Q: What does vdW-DF2 give for the (0 1 0) face of SnZnO₂ (Pm) (slab thickness = 5.1 Å)?
A: The ionisation energy is 5.38 eV.

Q: What does LAK give for the (0001) face of Mg₃Bi₂ (R3̄c) (slab thickness = 8.6 Å)?
A: The electron affinity χ is 3.34 eV.

Q: What does HISS give for the (010) surface of LaSb2 (P21/c) (3.6 Å film)?
A: The WF is 3.49 eV.

Task: estimate the DFT (LDA) result for Mo substituting for Fe in Nb₂V₃Fe (R3̄m) (1/4 substitution).
Answer: DOS near EF (about ±0.4 eV) 0.946 states/eV per atom

Q: What does B1WC give for a neutral interstitial H atom in ScGe₂TaO₈ (I4̄m2) (periodic cell with 24 atoms)?
A: The theoretical maximum bandgap in the neighbourhood of the Fermi energy is 4.040 eV, the theoretical E_gap (HOMO-LUMO) is 0.748 eV and the total spin moment ms of the cell is 0.998 μ_B.

Task: estimate the PBE0-1/3 result for a neutral Se-on-Cd antisite defect in Pb₂CdSnSe₄ (P2/m) (periodic cell with 32 atoms).
Answer: theoretical maximum bandgap in the neighbourhood of the Fermi energy 1.259 eV and theoretical E_gap (HOMO-LUMO) 1.259 eV

Q: What does HSEsol give for Ag substituting for In in Zr₂PdCu₃In₂ (P4̄m2) (1/8 substitution)?
A: The DOS near EF (about ±0.4 eV) is 0.247 states/eV per atom.

Task: estimate the r²SCAN+SOC result for Pb substituting for Sn (site 3 of 3) in Ca2Ag3AlSn4 (C222) (1 in 12) (remark: doubtful: it includes the strain energy of another functional's geometry).
Answer: substitutional energy 0.39 eV

Q: What does MACE-MPA-0 (machine-learned potential) give for the (010) surface of Ca2ZrO4 (Pbam) (9.8 Å film)?
A: The surface formation energy is 1.07 J m⁻².

Task: estimate the DFT-r2SCAN result for Fe₁₅Pd (Pm3̄m).
Answer: DOS near EF (about ±0.4 eV) 0.656 states/eV per atom, degree of spin polarisation around EF -60.37 % and largest local spin magnetic moment μ_spin 2.869 μ_B

Q: What does DFT-PBEsol give for InAlSe₃ (Cc)?
A: The compression modulus is 29 GPa.

Task: estimate the DFT-HSE06 result for the (1 0 0) face of Cd₃Zn₂S₂Te₃ (Imm2) (slab thickness = 6.4 Å).
Answer: mean nearest-neighbor separation 2.554 angstrom, extent of the slab's atomic coordinates along the surface normal 4.987 angstrom and shortest interatomic distance d_min 2.319 angstrom

Task: estimate the DFT-HSE06 result for Sc₃Hf₂ZrIr₆ (Cmmm).
Answer: DOS near EF (about ±0.4 eV) 0.338 states/eV per atom and ScHfIr₂–ScZrIr₂ mixing energy (P4/mmm endmembers as reference) 1.037 meV per atom

Task: estimate the DFT-PBEsol result for MgV2O6 (C2/m) (remark: doubtful: this method may have relaxed the cell to another structure than the given one).
Answer: unit-cell parameter a 9.893 angstrom and c-axis lattice parameter 6.994 angstrom
Experiment gives it a = 9.296, b = 3.5, c = 6.741 Å (monoclinic brannerite-type, powder XRD, on the paper's own axes).

Q: What does HLE17 give for a 2D slab of InClBr₂ (C2) (thickness of 3 layers)?
A: The ionisation energy is 9.13 eV.

Task: estimate the DFT-PBEsol result for the (0 1 0) face of MgCd₂STe₂ (Cm) (slab thickness = 4.4 Å).
Answer: electron affinity χ 3.40 eV

Task: estimate the DFT (LDA) result for Se substituting for S (site 1 of 3) in La₃CrAlS₇ (P6₃) (1/14 substitution) (remark: doubtful: the moment doesn't fit the electron count, so bands are partly filled on this k-mesh).
Answer: theoretical E_gap (HOMO-LUMO) 0.000 eV

Task: estimate the DFT-r2SCAN result for the (0 0 1) face of CaRhP (P2₁3) (slab thickness = 6.1 Å).
Answer: surface formation energy 1.37 J m⁻²

Task: estimate the GAM result for the (1 1 0) face of Fe₂PtPd (P4/mmm) (slab thickness = 9.5 Å) (remark: doubtful: it includes the strain energy of another functional's geometry).
Answer: surface formation energy 1.81 J m⁻²

Q: What does BEEF-vdW give for the (0 1 0) face of La₃In₂Ga₂ (C2/m) (slab thickness = 4.1 Å) (remark: doubtful: it includes the strain energy of another functional's geometry)?
A: The surface formation energy is 0.94 J m⁻².

Q: What does DFT-PBEsol give for the (1 1 0) face of NiAu₂ (I4/mmm) (slab thickness = 8.0 Å)?
A: The theoretical electronic band gap is 0.00 eV.

Q: What does HISS give for HfSeTe (Cm)?
A: The DOS near EF (about ±0.4 eV) is 0.042 states/eV per atom.

Q: What does DFT-r2SCAN give for Nb substituting for Hf in Hf₂MnPd₉ (P4/mmm) (1/4 substitution)?
A: The DOS near EF (about ±0.4 eV) is 0.334 states/eV per atom, the degree of spin polarisation around EF is 8.38 %, the total spin moment ms of the cell is 9.075 μ_B and the largest local spin magnetic moment μ_spin is 4.370 μ_B.

Task: estimate the WC result for the (1 0 0) face of Pb₂CdS₃ (Immm) (slab thickness = 4.0 Å).
Answer: electron affinity χ 2.96 eV

Q: What does DFT-r2SCAN give for P substituting for O (next to 4 Sn) in a sheet of Sn₃CuO₄ (1/16 substitution)?
A: The unit-cell parameter a is 3.894 angstrom, the unit cell dimension b is 7.481 angstrom, the z_max − z_min of the atomic positions is 2.601 angstrom, the doped-site bond distance d_avg, averaged over the 4 nearest neighbours is 2.578 angstrom and the per-atom area change ΔA/A0 is 2.376 %.

Q: What does DFT-r2SCAN give for RbSrCl₃ (Pnma)?
A: The conduction-band effective mass is 0.43 m_0.

Task: estimate the DFT-r2SCAN result for RhIr₃ (Fmmm).
Answer: cell volume per atom 14.1 A^3/atom

Q: What does DFT-r2SCAN give for a neutral Pd-on-Al antisite defect in YPd₂Al₃ (P6/mmm) (periodic cell with 54 atoms)?
A: The DOS near EF (about ±0.4 eV) is 0.427 states/eV per atom.

Q: What does OFR2 give for Ag25Ge2 (Immm) (close pair) (remark: doubtful)?
A: The DOS near EF (about ±0.4 eV) is 0.240 states/eV per atom.

Task: estimate the DFT-PBEsol result for MgAg₁₂Sn₃ (P4/mmm).
Answer: DOS near EF (about ±0.4 eV) 0.305 states/eV per atom

Task: estimate the DFT-r2SCAN result for the (1 0 0) face of FeCoSn₄ (I422) (slab thickness = 9.5 Å) (remark: doubtful).
Answer: WF 4.44 eV

Task: estimate the MACE-MPA-0 (machine-learned potential) result for the (1 1 0) face of SrYO (C2/m) (slab thickness = 7.8 Å) (remark: doubtful: the cells may differ in a second way, such as a distortion that only some of them made, so their differences needn't come from the stated change).
Answer: surface formation energy 0.40 J m⁻²